Computed values

Compound; Symmetry; System; experiment; Functional; Remark; Result
aluminum arsenate; P2/c, no. 13; -; AlAsO4 (P3121): volume = 13.68 Å³/atom (diffraction), formation enthalpy = -1431.1 kJ/mol (298.15 K); a learned potential, on a structure that the potential relaxed and DFT didn't; -; "MLIP-relaxed volume (no DFT relaxation) 8.64 Å³ per atom; ΔEf with both energy and relaxation from an ML potential instead of DFT -2.316 eV atom⁻¹; MLP-predicted formation energy with respect to competing phases for a structure relaxed by the MLP only, without DFT 23 meV atom⁻¹"
Ca2BiTaO6 (calcium bismuth tantalum oxide); P21, no. 4; temperature: 300, mass of: Bi, mass: 138.9; -; Boltzmann equation in r2SCAN, with Bi's mass set to 138.9; -; "directionally averaged κL at room temperature from the r2SCAN phonon BTE with one element's mass altered 2.21 W/(m·K); lattice thermal conductivity along the most conductive direction at room temperature (BTE, r2SCAN, atomic mass of one element changed) 2.38 W/(m·K); κ_lat along the lowest-conductivity axis (T = 300 K, BTE, r²SCAN, mass of one atomic species changed) 2.12 W/(m·K); lattice thermal conductivity anisotropy κ_max/κ_min at room temperature with one element's mass changed (BTE, r2SCAN) 1.12; orientationally averaged lattice thermal conductivity κl at room temperature with monoisotopic elements and mass substitution on one species (Peierls–Boltzmann equation, r2SCAN) 2.21 W/(m·K); average frequency-normalised phonon broadening at room temperature from Boltzmann transport in r2SCAN with a modified mass for one element 3.87 %"
In2AlF9 (indium aluminum fluoride); P321, no. 150; (10-13) face; -; r²SCAN; -; specific surface energy 0.84 J m-2
marcasite-type ruthenium diphosphide; -; -; -; r²SCAN; -; heat of formation -0.69 eV atom⁻¹
ordered CdGeAs0.5P1.5; P2221, no. 17; -; -; r²SCAN; -; net magnetic moment μ 0.00 μB/atom
rock-salt lanthanum monotelluride; -; -; -; r²SCAN; -; "bandwidth of hyperbolic dispersion 0.00 eV; CIE 1976 a,b chroma 28; L* value 54; CIE a* 15; CIE b* 24; minimum plasma energy over polarizations 4.95 eV"
BaTcO3 (barium technetium oxide); Pm-3m, no. 221; temperature: 300; -; Boltzmann equation in the hybrid HSE06; without scattering by spins; "κl,avg (HSE06, T = 300 K) 12.2 W/(m·K); lowest directional lattice thermal conductivity at room temperature from the Boltzmann transport equation with HSE06 12.22 W/(m·K); ratio of κL along the most conductive direction to that along the least conductive at room temperature (Boltzmann transport, HSE06) 1.00"
α-vanadium pentoxide; -; -; -; r2SCAN+U+rVV10; -; net magnetic moment μ 0.00 μB/atom
VFe2Al3 intermetallic; P-3m1, no. 164; (0001) face; -; r²SCAN; -; specific surface energy 1.73 J m-2
ordered Ge0.875Si0.125; P-43m, no. 215; -; -; HSE; -; calculated electronic band gap 0.84 eV
Cs5SiBiAs2; P21/m; -; -; r²SCAN; -; "crystal density 4.49 g cm⁻³; energy above the lowest-energy combination of other phases 34 meV atom⁻¹; crystal binding energy relative to isolated atoms 2.31 eV atom⁻¹"
Ti3ON; Imm2, no. 44; spin-orbit: if heavy; -; r2SCAN with the coupling to phonons; -; Sommerfeld constant from r2SCAN with any spin-orbit coupling correction included 12.37 mJ/(mol K²)
Li2Cu9NiGa4S16; Pm, no. 6; -; -; r²SCAN; -; compression modulus 76 GPa
Pt6Si5; P21/m; (102) surface; -; r²SCAN; -; specific surface energy 1.65 J m-2
Al2WO6 (aluminum tungsten oxide); P42/mnm, no. 136; temperature: 300; -; r2SCAN+U; -; phonon thermal conductivity in the c direction at room temperature from the BTE with r2SCAN+U force constants 14.43 W/(m·K)
Ti5CdB8 (titanium cadmium boride); P-6m2, no. 187; -; -; r²SCAN; -; 300 K resistivity of 8-nm-wide square nanowires calculated with the r²SCAN functional 21.1 μΩ-cm
Ca7(CN2)3F8; P21/m; -; -; r2SCANh; -; static dielectric constant ε0 7.7
TbPbSn2 intermetallic; P4/mmm, no. 123; (212) face; -; r2SCAN+rVV10; -; work function 3.87 eV
SrY2Te3 (strontium yttrium telluride); Immm, no. 71; -; -; r2SCAN+rVV10; -; heat of formation -1.67 eV atom⁻¹
RbCo2As2; I4/mmm; -; -; r²SCAN; -; 300 K resistivity of 8-nm-wide square nanowires calculated with the r²SCAN functional 30.2 μΩ-cm
Hf3B2C2; R-3m, no. 166; -; -; r²SCAN; -; "phonon-limited resistivity at room temperature along the most conductive direction (r2SCAN) 12.72 μΩ-cm; ratio of the largest to the smallest principal resistivity calculated with r2SCAN 1.11; ρph(77 K) from Ziman's formula with r2SCAN 1.11 μΩ-cm; temperature coefficient of the phonon-limited resistivity at room temperature 0.503 % per K; r2SCAN Drude scattering time τ at room temperature 20.1 fs; plasma energy ħω_p (r2SCAN) 4.23 eV"
Y5Si2Sb2; Cmce, no. 64; -; -; r²SCAN; -; "crystal density 5.26 g cm⁻³; energy above the lowest-energy combination of other phases -8 meV atom⁻¹; crystal binding energy relative to isolated atoms 4.97 eV atom⁻¹; electronic density of states at the Fermi level N(EF) 0.69 per eV per atom"
K6ThB48 (potassium thorium boride); Pm-3m, no. 221; -; -; r²SCAN; -; net magnetic moment μ 0.00 μB/atom
ilmenite-type NiMnO3; -; start: r²SCAN; -; spin-polarised G0W0@r2SCAN; -; G0W0 quasiparticle energy of the lowest unoccupied d level measured from EC (r2SCAN start) 0.00 eV
beryllium silicate; Pc, no. 7; temperature: 300, grain: 20; -; r²SCAN; -; "max. principal κL (300 K, BTE, r2SCAN) 95.63 W/(m·K); isotopically pure average lattice thermal conductivity at room temperature (r2SCAN, BTE) 79.61 W/(m·K); proportion of heat-carrying phonon scattering due to four-phonon interactions in an r2SCAN BTE calculation at room temperature 1.6 %; mean free path above which phonons carry half of the heat at room temperature (Boltzmann transport, r²SCAN) 151.2 nm; r2SCAN-BTE κl ∥ a at room temperature 78.81 W/(m·K); κ_lat,b (300 K, BTE, r2SCAN) 62.14 W/(m·K)"
AlB2-type yttrium disilicide; -; -; -; r2SCAN, from the optical spectrum; -; intraband plasma frequency 7.04 eV
WMoSe2S2; P-6m2; carriers: holes; -; PBEsol, with HSE06's band energies; -; "μp along the axis of maximum hole mobility, from full matrix elements 920 cm² V⁻¹ s⁻¹; μh (basal plane) 920 cm² V⁻¹ s⁻¹; hole mobility parallel to the c axis of a uniaxial crystal 200 cm² V⁻¹ s⁻¹; p-type weighted mobility μp(md*/m0)^(3/2) 580 cm² V⁻¹ s⁻¹; hole momentum relaxation time 240 fs; abs(S) at nh = 10¹⁸ cm⁻³ (same model) 430 uV/K"
MgGa12O19 (magnesium gallium oxide); R-3, no. 148; -; -; r²SCAN; -; compression modulus 187 GPa
selenium dioxide; P212121, no. 19; -; -; r2SCAN+rVV10; -; net magnetic moment μ 0.00 μB/atom
Zr4Ni4GaGe2As (101); I-42m, no. 121; spin-restricted; -; r²SCAN; may be polar; specific surface energy 2.18 J m-2
Gd2W3O12; Pbcn; -; -; HSE; -; calculated electronic band gap 6.19 eV
HfZrTa2O9; Pm; -; -; HSE; -; calculated electronic band gap 3.89 eV